Calculated properties

Task: estimate the PBEsol result for K2TaNbO6 in Pm (-4.5% biaxial (001) strain at constant perpendicular cell length) (remark: doubtful).
Answer: electron effective mass 0.38 electron masses

Q: What does PET-OMAD-S (machine-learned potential) give for PbSi5N8 in F-43m?
A: The volume is 9.3 Å³ per atom.

Task: estimate the PBEsol result for GaAlN2 in Pmn21 (remark: doubtful).
Answer: hole mass (harmonic mean over directions) 0.856 m_e

In experiments on ZnSnO3 (R-3), the optical gap is 3.7 eV (at an unstated temperature, by optical absorption).
Q: What does HSE06@PBE give for zinc tin trioxide in R32?
A: The calculated band gap is 2.99 eV.

When Cu (Fm-3m) is measured, the volume is 11.81 Å³/atom (diffraction).
Q: What does GFN1-xTB (tight binding) give for hcp Cu in P63/mmc?
A: The volume is 14.0 Å³ per atom.

Q: What does vdW-DF-cx give for a sheet of WTaS4?
A: The work function is 5.93 eV.

Q: What does PBE give for Mg4CBr4 in I4/mmm (under an applied pressure of 1.5 GPa) (remark: doubtful)?
A: The hole mass (harmonic mean over directions) is 0.405 m_e.

Task: estimate the PET-OMAD-S (machine-learned potential) result for NaLiSc2Se4 in P4/mmm.
Answer: volume 20.4 Å³ per atom

When unstrained C (diamond, Fd-3m) is measured, the electron mass is 0.386 m_e (single crystal, conductivity, time-resolved cyclotron resonance).
Task: estimate the rSCAN result for lonsdaleite (carbon) ((0001) in-plane biaxial strain of -1%).
Answer: electron effective mass 0.37 electron masses

When unstrained TaP (tetragonal, I41md) is measured, the density is 11.15 g/cm³ (theoretical density).
Task: estimate the PBE result for tantalum monophosphide in P-6m2 ((0001) in-plane biaxial strain of +2.4%).
Answer: lattice constant a 3.401 Å, lattice constant c 3.281 Å, density 10.71 g/cm³, mean distance to the nearest neighbour 2.559 Å, shortest distance from P to its first shell of neighbours 2.559 Å and longest distance from P to its first shell of neighbours 2.559 Å

Task: estimate the PBE+D3(BJ) result for WMo3S4Se4 in Pm.
Answer: volume 18.6 Å³ per atom

Q: What does r²SCAN give for Hf2Ti5N7 in C2/m (43% unlike-species pairs, C2/m ordering)?
A: The density is 8.067 g/cm³, the mean distance to the nearest neighbour is 2.105 Å, the lattice constant a is 9.704 Å, the lattice constant b is 4.336 Å, the lattice constant c is 6.866 Å and the β of the conventional cell is 98.33 °.

As measured, AlN (F-43m) has a smallest direct gap of 5.93 eV (film, spectroscopic ellipsometry).
Q: What does HSE06 give for aluminium nitride in F-43m?
A: The calculated smallest direct gap is 5.543 eV.

Measurements on Mo2CoS4 (C2/m) find a = 13.091, b = 3.277, c = 5.897 Å (diffraction, on the paper's own axes).
Q: What does PBE give for Mo2CoS4 in C2/m (-1% biaxial strain in the (010) plane)?
A: The lattice constant a is 12.26 Å, the lattice constant b is 3.223 Å, the lattice constant c is 5.861 Å, the density is 5.983 g/cm³, the mean distance to the nearest neighbour is 2.320 Å and the shortest distance from Co to its first shell of neighbours is 2.287 Å.

Q: What does LDA give for Cd4SeTe3 in Pmm2?
A: The volume is 32.0 Å³ per atom.

Q: What does PBEsol give for LiScS2 in R-3m ((0001) in-plane biaxial strain of -1%)?
A: The volume is 17.0 Å³ per atom.

Task: estimate the EAM (force field) result for hunchunite (Au2Pb) ((001) in-plane biaxial strain of +2%) (remark: without LO-TO splitting).
Answer: highest zone-center phonon 123 cm⁻¹

Task: estimate the rev-vdW-DF2 result for Ge8SSe7 in Cm (uniaxial strain ∥ [010]: -2.25%).
Answer: longest distance from Se to its first shell of neighbours 2.602 Å and mean transverse strain 1.080 %

Q: What does SevenNet-0 (machine-learned potential) give for AgCuPdSn in Pm (+2.4% biaxial strain in the (100) plane)?
A: The energy relative to the unstrained cell is 5.146 meV/atom and the mean in-plane stress, positive in tension is 2.011 GPa.

Q: What does WC give for MnPt3Ni2 in P2/m?
A: The magnetic moment is 0.54 μB per atom.

Task: estimate the PBEsol result for silicon(IV) oxide in Fd-3m.
Answer: lowest optical phonon at the zone centre (negative if imaginary) -85.31 cm⁻¹

When BiOCl (P4/nmm) is measured, the band gap is 3.46 eV (at an unstated temperature).
Task: estimate the PBE+D3(BJ) result for matlockite-type bismuth(III) oxychloride.
Answer: calculated band gap 2.65 eV

Task: estimate the PBE result for L12 Ag3In.
Answer: formation energy -0.03 eV per atom

Task: estimate the PBE result for WMoO6 in P4/mmm.
Answer: density of states within about 0.2 eV of the Fermi level 0.069 states/eV per atom